Computed values

Q: What does GGA-PBEsol give for NbTi3Si4 (Pmmm) (-1.2% biaxial strain in the (001) plane)?
A: The electronic density of states near the Fermi level (within about 0.2 eV) is 0.551 states/eV per atom, the energy relative to the unstrained structure is 2.123 meV per atom and the average of the two in-plane principal stresses (tension taken as positive) is -2.106 GPa.

Q: What does PBEsol0 give for Ga1 In1 S2 (Pmn21) (constrained to the InGaSe2 lattice)?
A: The calculated band gap E_g is 2.74 eV.

Q: What does LDA+SOC give for As1 Nb1 P1 Ta1 (Imm2) (+1% (100) biaxial strain) (remark: doubtful: the k-mesh, or the interpolation on it, may be too coarse)?
A: The electronic density of states near the Fermi level (within about 0.2 eV) is 0.150 states/eV per atom.

Task: estimate the r²SCAN result for Ge1 O4 Sn3 (P4mm) (constrained to the CdSn3O4 lattice).
Answer: conduction-band effective mass 0.30 mₑ

Task: estimate the GGA-PBE result for CdIn (Pmmn) (-4.5% biaxial strain in the (001) plane) (remark: doubtful).
Answer: average v_F 11.63 10⁵ m/s

Q: What does GGA-PBEsol give for Cu1 Fe1 Se1 Te1 (R3m)?
A: The ΔH_f is 0.02 eV atom⁻¹.

Task: estimate the GGA-PBE result for double perovskite LiLa2RuO6 (-1.5% (010) biaxial strain).
Answer: magnetic moment per atom 0.30 μB per atom

Task: estimate the GGA-PBEsol result for beta-NiAs2 (+1.2% axial strain in the [010] direction).
Answer: mean atomic volume 16.1 Å3/atom
Measurements on unstrained NiAs2 (Pnnm) find a volume of 16.29 Å³/atom (diffraction).

Q: What does PBE+U give for F7 K1 Mn3 (Imma)?
A: The mean atomic volume is 14.7 Å3/atom.

Q: What does GGA-PBE give for In5AlN6 (Cm)?
A: The mean atomic volume is 15.4 Å3/atom.

Task: estimate the PBE+D3(BJ) result for NiNbS4 (P-6m2) (+2.4% biaxial strain in the (0001) plane).
Answer: mean atomic volume 18.4 Å3/atom

Q: What does GGA-PBEsol give for a 2D sheet of I2 Mn1 (constrained to the MgI2 lattice)?
A: The conduction band minimum below the vacuum level is 4.40 eV.

Task: estimate the PBE0@PBE result for Al1 B1 Ga1 P3 (C2221).
Answer: calculated smallest direct gap 2.749 eV

Q: What does HSE06@PBE give for Ge3 O8 Si1 (P2/m)?
A: The calculated band gap E_g is 3.99 eV.

Task: estimate the r²SCAN result for Cl4 Cr4 O1 Te3 (Pmm2).
Answer: electronic density of states near the Fermi level (within about 0.4 eV) 0.324 states/eV per atom, electron spin polarization in an energy window around E_F 73.55 % and maximum local spin moment 3.555 Bohr magnetons

Task: estimate the GGA-PBE result for B2 N5 Sc3 (C2/m).
Answer: calculated band gap E_g 0.00 eV

Task: estimate the GGA-PBEsol result for Al2 Ga1 Sb3 (P3m1).
Answer: lowest optical-branch frequency at the BZ center (negative for an imaginary mode) 42.32 1/cm

Q: What does MACE-MPA-0 (machine-learned potential) give for Cd1 O4 Sn3 (P4mm) (remark: doubtful: it includes the strain energy of another functional's geometry)?
A: The ΔH_f is -1.26 eV atom⁻¹.

Task: estimate the PBE+D3(BJ) result for HfZrNbS6 (P3m1) (+2.4% biaxial strain in the (0001) plane).
Answer: mean atomic volume 21.3 Å3/atom

Task: estimate the MACE-MPA-0 (machine-learned potential) result for Sn3SiGe4 (R3) (+1% biaxial strain in the (0001) plane).
Answer: energy relative to the unstrained structure 1.084 meV per atom and average of the two in-plane principal stresses (tension taken as positive) 0.683 GPa

Task: estimate the r²SCAN result for Ag1 Ti3 (Pm-3m).
Answer: mean atomic volume 17.0 Å3/atom
In experiments on Ag1 Ti3 (P4/mmm), the volume is 17.31 Å³/atom (diffraction).

Task: estimate the r²SCAN result for CuPt-ordered GaAlAs2 (R3m) (+0.75% uniaxial strain along [0001]).
Answer: conduction-band effective mass 0.09 mₑ

Task: estimate the PET-MAD-S 1.6 (machine-learned potential) result for Ag1 F2 H1 Li2 (P-3m1) (+1.5% (0001) biaxial strain).
Answer: mean atomic volume 10.3 Å3/atom

Task: estimate the rSCAN result for cubic GaP.
Answer: direction-averaged hole mass m_h (harmonic mean) 0.223 mₑ
In experiments on it, the hole mass is 0.67 m_e (300 K).